Computed values

| formula | symmetry | theory | remark | result | measured |
|---|---|---|---|---|---|
| Pd2PtCu | P42/mmc | r2SCAN meta-GGA | the magnetic order is undecided | max. atomic moment 0.27 μB; spontaneous magnetization 0.12 T; absolute value of the spin polarization at EF 19 %; lowest energy among non-FM spin configurations, referenced to FM 2 meV per magnetic atom | - |
| 1T-manganese(IV) oxide | P-3m1 | r2SCAN+U+rVV10 | - | max. atomic moment 2.70 μB; spontaneous magnetization 1.11 T; lowest energy among non-FM spin configurations, referenced to FM 1.2 meV per magnetic atom | MnO2 (P42/mnm): ordered moment 2.34 μB (for Mn) |